[PBEsol] B2 RuAl (Pm3̄m): bulk modulus = 221 GPa; vs measured: bulk modulus 208 GPa
[LDA] SnGeBi4S8 (C2/m): bulk modulus = 49 GPa
[PET-OMat-S (machine-learned potential)] Mg₅Co₉P₇ (P6̄): bulk modulus = 150 GPa
[PBE] wurtzite GaAs: bulk modulus = 60 GPa; vs measured: GaAs (F-43m): bulk modulus 74.8 GPa
[PBE] α-Sn: bulk modulus = 35 GPa; vs measured: bulk modulus 43 GPa (diamond cubic (alpha))
[r2SCAN] L12 YAl₃ (Pm3̄m): bulk modulus = 81 GPa
[PBE+D3(BJ)] SnPtSe₄ (P3̄m1), cell parameters taken from SnPtS₄: bulk modulus = 87 GPa
[PET-OMAD-S (machine-learned potential)] HfZr₂NbN₄ (Cmmm): bulk modulus = 259 GPa
[PBE+D3(BJ)] GeSSe (P3m1): bulk modulus = 39 GPa
[PBE] PbGe7 (P3m1): bulk modulus = 51 GPa
[SevenNet-l3i5 (machine-learned potential)] LiNbCl₆ (R3̄): bulk modulus = 10 GPa
[PBE] InGaSb₂ (P3m1): bulk modulus = 39 GPa
[EAM (force field)] Co2PdNi (P-6m2): bulk modulus = 173 GPa
[PET-MAD-S 1.6 (machine-learned potential)] SnGeS₂ (R3̄m): bulk modulus = 56 GPa
[MACE-MPA-0 (machine-learned potential)] Ti₂NbVO₈ (Cmm2): bulk modulus = 165 GPa
[PET-OMAD-S (machine-learned potential)] Ag₄HfS₄ (I4̄2m): bulk modulus = 55 GPa
[PBE] fcc Ni: bulk modulus = 196 GPa; vs measured: bulk modulus 187.6 GPa (0 K)
[MEAM (force field)] MnFe₂Ni₉ (Cmmm): bulk modulus = 183 GPa
[revPBE+D3] InTe (P-6m2): bulk modulus = 33 GPa; vs measured: InTe (I4/mcm): bulk modulus 28.7 GPa (high-pressure diffraction)
[PBEsol] K₂Ca₂AsBi (P4mm): bulk modulus = 20 GPa
[PET-MAD-S 1.6 (machine-learned potential)] YSc₂GaN₄ (R3m): bulk modulus = 189 GPa
[PET-OMat-S (machine-learned potential)] In₂Ga₄P₃As₃ (P3m1): bulk modulus = 60 GPa
[PBE] PbZrO₃ (Pm3̄m), 5 GPa: bulk modulus = 177 GPa; vs measured: PbZrO3 (Pbam) at ambient pressure: bulk modulus 102 GPa
[rigid-ion Morse (force field)] TiSnSi2O8 (Pmmm): bulk modulus = 262 GPa